Calculated properties

When rock salt LiF (at a pressure of 6 GPa) is calculated with HSE06@PBE, the theoretical minimum direct energy gap is 12.09 eV. Experiment gives LiF (Fm-3m) at ambient pressure a band gap of 13.6 eV (direct).
We ran r2SCAN on TiWRuAl (space group F-43m) and found that its incompressibility is 208 GPa.
We ran PET-MAD-S 1.6 (machine-learned potential) on zinc blende SiC (under uniaxial strain of +2.4% in the [110] direction) and found that its cell volume per atom is 11 Å^3/atom. Experimentally, unstrained SiC (F-43m) has a volume of 10.35 Å³/atom (diffraction).
When HfTa<sub>2</sub>C<sub>3</sub> (space group P-3m1) is calculated with r2SCAN, the lowest zone-center optical phonon frequency (negative if imaginary) is 101.2 cm^-1.
When Mg<sub>6</sub>BiSb<sub>3</sub> (space group Cm) is calculated with LAK (remark: doubtful: it includes the strain energy of another functional's geometry), the alloy formation enthalpy from the P-3m1 parent compounds Mg<sub>3</sub>Sb<sub>2</sub> and Mg<sub>3</sub>Bi<sub>2</sub> is 3.168 meV per atom.
When rock-salt LuS (space group Fm-3m) is calculated with PBE, the Debye characteristic temperature from elastic data is 279.6 K.
We ran PBEsol on GaAl<sub>2</sub>PSb<sub>2</sub> (space group Cm) and found that its ρ is 4.271 g/cm3, its average nearest-neighbor distance ⟨d<sub>NN</sub>⟩ is 2.467 Å, its a-axis lattice constant is 13.86 Å, its b lattice parameter is 4.180 Å, its lattice constant c is 5.906 Å and its interaxial angle β in the conventional cell is 115.2 degrees.
We ran PBEsol on HfZrC<sub>2</sub> (space group R-3m) and found that its (ρλ)_c is 30.12 10⁻¹⁶ Ω m².
We ran PBE on V<sub>3</sub>N (space group P6<sub>3</sub>22) and found that its density of states within about 0.2 eV of the Fermi energy is 1.120 states/eV per atom.
We ran PET-OMat-S (machine-learned potential) on HfTiC2 (space group P4/mmm) and found that its stiffness matrix element C44 is 145.6 GPa, its VRH Poisson's ratio is 0.221, its polycrystalline P-wave velocity is 7.014 km s⁻¹, its v<sub>t</sub> (polycrystal) is 4.198 km s⁻¹ and its Debye characteristic temperature from elastic data is 613.3 K.
When SrGaSiH (space group P3m1) is calculated with r2SCAN+D3(BJ), the m<sub>h</sub>* (harmonic average over directions) is 0.815 m_e.
We ran PBEsol on AuAg<sub>2</sub>In (space group P3m1) (remark: without LO-TO splitting) and found that its highest-frequency Γ mode without LO–TO splitting is 166 cm^-1.